Computed values

PBEsol gives trigonal Ge3PbSi2 [P3m1] (+1.5% biaxial strain in the (0001) plane) a mean density of states in a window of roughly ±0.2 eV centred on EF of 0.141 states/eV per atom.
PBEsol predicts that orthorhombic Ge6Si5Sn [Pmm2] (-0.5% uniaxial strain along [100]) has an a-axis length of 3.961 Å, a b-axis length of 11.97 Å, a unit-cell edge length c of 5.624 Å, a crystal density of 4.329 g/cm³, an average nearest-neighbor distance ⟨dNN⟩ of 2.411 Å and a shortest Ge–neighbor distance in the first coordination shell of 2.383 Å.
LDA predicts that hexagonal boron nitride [P6_3/mmc] has a V/N of 9 Å³ per atom. In experiments on BN (P63/mmc), the volume is 9.04 Å³/atom (diffraction).
MACE-MPA-0 (machine-learned potential) predicts that trigonal CSi11 [P3m1] has a V/N of 19 Å³ per atom.
PET-OMAD-S+D3(BJ) (machine-learned potential) predicts that β-AsLiSe2 has a formation energy from the elements of -0.6 eV/atom.
PBE predicts that rhombohedral CaLa2O6Sn [R-3] has an a-axis length of 6.011 Å, a unit-cell edge length c of 14.38 Å, a crystal density of 5.895 g/cm³ and an average nearest-neighbor distance ⟨dNN⟩ of 2.175 Å.
LDA predicts that hexagonal STeW [P6_3mc] has a calculated electronic band gap of 0.5 eV.
PBE predicts that orthorhombic CHf3N2 [Cmcm] has a formation energy from the elements of -1.5 eV/atom.
GFN1-xTB (tight binding) gives trigonal germanium carbide [P3m1] (-4.5% biaxial strain in the (0001) plane) a CBM effective mass of 0.33 m₀.
GW (G0W0@PBEsol) gives cubic Si7Sn [P-43m] (+1% biaxial strain in the (001) plane, other dimensions held) a calculated minimum direct energy gap of 0.584 eV.
GFN1-xTB (tight binding) gives GeSi3 [P2/m] (+0.5% uniaxial strain along [100]) a lowest zone-centre optic mode frequency (negative when imaginary) of 68.25 1/cm.
PBE+D3(BJ) gives hexagonal zirconium(III) chloride [P6_3/mcm] (-1% biaxial strain in the (11-20) plane) a calculated electronic band gap of 0.0 eV.
PBE+D3(BJ) gives hexagonal SSeTa [P-6m2] a crystal density of 8.024 g/cm³, an average nearest-neighbor distance ⟨dNN⟩ of 2.521 Å, an a-axis length of 3.362 Å, a unit-cell edge length c of 24.69 Å and a ⟨d⟩ from the Ta site to its 6 NNs of 2.532 Å.
r2SCAN+D3(BJ) gives Mg3H4Se5 [P-3m1] a calculated electronic band gap of 3.1 eV.
MACE-MPA-0 (machine-learned potential) gives alpha-FeHO2 a V/N of 9 Å³ per atom. As measured, it has a volume of 8.55 Å³/atom (298 K, diffraction).
BLYP gives monoclinic Ge2Si2TiZr [C2] (+3% biaxial strain in the (001) plane) a mean density of states in a window of roughly ±0.2 eV centred on EF of 0.361 states/eV per atom.